Calculated properties

| formula | symmetry | system | functional | remark | result | measured |
|---|---|---|---|---|---|---|
| InGa$_2$AlP$_4$ (indium gallium aluminum phosphide) | P$\bar{4}$2m, tetragonal | - | DFT (PBEsol) | - | calculated width of the largest electronic gap close to E$_F$ 1.371 eV; calculated energy of the lowest unoccupied state relative to the highest occupied state 1.371 eV | - |
| La6As2SbBi3 | P-1 | - | vdW-DF2 | - | density of states N(E) averaged over approximately E$_F$ ± 0.4 eV 0.189 states/eV per atom | - |
| Sc-Zr-In compound ScZr$_4$In$_5$ | P4/mmm, tetragonal | - | DFT (PBEsol) | - | atomic volume 21 Å^3/atom | - |
| C$_4$SiTaTi$_2$(11$\bar{2}$0) surface | P3m1, trigonal | 8.2 Å film | r2SCAN meta-GGA | - | density of states N(E) averaged over approximately E$_F$ ± 0.2 eV 0.198 states/eV per atom | - |
| Hf-Ga compound Hf$_5$Ga | Cmmm, orthorhombic | Li substitutional on Ga, 1 in 6 | r2SCAN+SOC | doubtful: it includes the strain energy of another functional's geometry | energy of substitution 2.1 eV | - |
| Cr-W-Pt compound Cr$_2$WPt | Ama2, orthorhombic | - | r2SCAN meta-GGA | - | magnetic moment 0.5 μ_B/atom | - |
| PuOsB$_4$ (plutonium osmium boride) | Cmmm, orthorhombic | (010) face, 14.1 Å film | HSE06 hybrid DFT | not the ground state | electron work function 3.1 eV | - |
| ZrTi$_7$C$_4$ (zirconium titanium carbide) | Pm, monoclinic | neutral Ti vacancy (site 5 of 5), 36-atom cell | HSE06 hybrid DFT | - | density of states N(E) averaged over approximately E$_F$ ± 0.4 eV 0.422 states/eV per atom | - |
| La-Pt-Au compound La$_8$PtAu$_2$ | C2/m, monoclinic | (110) face, 5.0 Å film | r2SCAN+D3(BJ) | doubtful: it includes the strain energy of another functional's geometry | surface energy 0.9 J/m^2 | - |
| Ge$_3$Hf$_4$SiTi$_2$ | Amm2, orthorhombic | - | PET-OMat-S (machine-learned potential) | - | G$_{Hill}$ 78.15 GPa; E$_{Hill}$ 196.8 GPa; maximum phonon frequency at Γ (simulation cell) 368.2 1/cm; alloy formation enthalpy from the P4/mbm parent compounds Hf$_2$TiSi$_2$ and Hf$_2$TiGe$_2$ 0.477 meV per atom; ν$_{VRH}$ 0.259; polycrystalline longitudinal sound velocity 4.950 km s⁻¹ | - |
| Ti$_4$VGe$_3$ (titanium vanadium germanide) | C2/c, monoclinic | Mo substitutional on vanadium, 1 in 4 | DFT (PBEsol) | - | density of states N(E) averaged over approximately E$_F$ ± 0.4 eV 0.851 states/eV per atom | - |
| Mg-Zn-Fe-Pd compound MgZnFe$_2$Pd$_{12}$ | I4/mmm, tetragonal | - | SevenNet-l3i5 (machine-learned potential) | - | G$_{Hill}$ 62.45 GPa; E$_{Hill}$ 166.4 GPa; maximum phonon frequency at Γ (simulation cell) 259.4 1/cm; alloy formation enthalpy from the P4/mmm parent compounds MgFePd$_6$ and ZnFePd$_6$ 2.933 meV per atom; ν$_{VRH}$ 0.333; polycrystalline longitudinal sound velocity 4.931 km s⁻¹ | - |
| SrCoSi | P4/nmm | - | DFT (PBEsol) | - | density of states N(E) averaged over approximately E$_F$ ± 0.4 eV 0.615 states/eV per atom | - |
| Cd$_3$Se$_4$TeZn$_2$ | R3m, rhombohedral | neutral Zn vacancy (next to 4 Se), 40-atom cell | DFT-LDA | doubtful: the moment doesn't fit the electron count, so bands are partly filled on this k-mesh | net μ$_{spin}$ per cell 0.685 Bohr magnetons; maximum atom-resolved spin moment 0.107 Bohr magnetons | - |
| Ba$_2$O$_6$SrTe | R$\bar{3}$, rhombohedral | - | sX-LDA | - | calculated width of the largest electronic gap close to E$_F$ 5.057 eV; calculated energy of the lowest unoccupied state relative to the highest occupied state 5.057 eV | - |
| Ca$_4$IrO$_6$ (calcium iridium oxide) | R$\bar{3}$c, rhombohedral | - | DFT (PBEsol) | - | maximum atom-resolved spin moment 0.479 Bohr magnetons | ordered moment = 0.42 μB (for Ir, 4 K, neutron powder diffraction) |
| As$_5$P$_2$SbZn$_4$ | Cm, monoclinic | - | r2SCAN meta-GGA | - | atomic volume 22 Å^3/atom | - |
| Ba2SbSnP | P21/m | (100) surface, 14.7 Å film | PET-OMAD-S (machine-learned potential) | - | surface energy 0.2 J/m^2 | - |
| Cs$_2$PdS$_2$ (cesium palladium sulfide) | Cmc2$_1$, orthorhombic | - | DD-PBE0 | - | calculated width of the largest electronic gap close to E$_F$ 2.498 eV; calculated energy of the lowest unoccupied state relative to the highest occupied state 2.498 eV | - |
| ZrPd5In4 | P4/mmm | (110) surface, 9.4 Å film | r2SCAN+SOC | doubtful | density of states N(E) averaged over approximately E$_F$ ± 0.2 eV 0.420 states/eV per atom | - |
| YFe$_4$Si$_2$ (yttrium iron silicide) | P4$_2$/mnm, tetragonal | (100) face, 7.0 Å film | PET-OMat-S (machine-learned potential) | - | surface energy 2.0 J/m^2 | - |
| MgZnSn2As4 | I-4 | Bi substituting for Mg, 1 in 5 | MS0 | doubtful: it includes the strain energy of another functional's geometry | energy of substitution 3.0 eV | - |
| CdZn3Te4 | P-4m2 | Bi substituting for Te (next to 2 Cd and 2 Zn), 1 in 16 | HSE06 hybrid DFT | doubtful | energy of substitution 2.1 eV | - |
| Cu2Sn3 | P63/mmc | (0001) surface, 12.6 Å film | r2SCAN+rVV10 | doubtful: it includes the strain energy of another functional's geometry | surface energy 0.9 J/m^2 | - |